Computed values

## AsB2Sb (space group P-4m2, #115), +3.6% equibiaxial strain in (001)
HSE06@PBE results
computed bandgap energy: 0.76 eV

## MgTe (space group F-43m, #216)
HSE06@PBE results
computed bandgap energy: 3.24 eV
experimental value: band gap 3.6 eV

## delafossite AgInO2 (space group R-3m, #166), -1% equibiaxial strain in (0001)
vdW-DF-cx results
computed bandgap energy: 0.35 eV
experimental value: AgInO2 (R-3m): optical gap 2.1 eV (from a Tauc plot, at an unstated temperature, by diffuse reflectance, on a powder)

## Pb3CdS4 (space group R-3m)
DFT-PBE results
computed bandgap energy: 0.61 eV

## rhombohedral Al4C3 (space group R-3m), +1.5% uniaxial strain along [0001]
DFT-HSE06 results
computed bandgap energy: 2.13 eV
experimental value: unstrained Al4C3 (R-3m): band gap 2.3 eV (single crystal, optical absorption)

## ordered In0.5Al0.5P (space group P-4m2, #115)
HSE06@PBE results
computed bandgap energy: 2.26 eV
experimental value: In0.5Al0.5P (zincblende random alloy, F-43m): smallest direct gap 2.6 eV (film, low-temperature optical absorption)

## MoTaW2 (space group P4/mmm, #123)
DFT (LDA) results
computed bandgap energy: 0.00 eV

## zinc-blende BrCu
PBE+SOC results
computed bandgap energy: 0.94 eV
experimental value: band gap 3.05 eV (zinc blende, 298 K)

## Ga2AlN3 (space group P3m1)
DFT (LDA) results
computed bandgap energy: 2.47 eV
experimental value: Ga2AlN3 (alloy, P63mc): band gap 4.09 eV (film, photoluminescence peak)

## NbP (space group P-6m2, #187)
PBE+rVV10L results
computed bandgap energy: 0.00 eV
experimental value: NbP (I41md): band gap 0 eV (a metal, no gap)

## B3 BeTe, -1.6% equibiaxial strain in (001)
GW (G₀W₀@PBE) results
computed bandgap energy: 2.58 eV
experimental value: unstrained BeTe (F-43m): band gap 2.8 eV

## BaBrF (space group P4/nmm, #129), cell parameters taken from BaFCl
HSE06@PBE results
computed bandgap energy: 5.82 eV
experimental value: unstrained BaBrF (P4/nmm): optical gap 7.6 eV (excitation spectrum threshold)

## B1 IK, 2 GPa
RPBE results
computed bandgap energy: 4.44 eV
experimental value: IK (B1 (NaCl-type), Fm-3m) at ambient pressure: band gap 6.2 eV

## HgK4P2 (space group R-3m, #166)
PBE0@PBE results
computed bandgap energy: 2.32 eV

## AgAlCu2 (space group P-6m2, #187)
r²SCAN+D3(BJ)-ATM results
computed bandgap energy: 0.00 eV

## Ag2CuIn (space group P-6m2, #187)
revPBE results
computed bandgap energy: 0.00 eV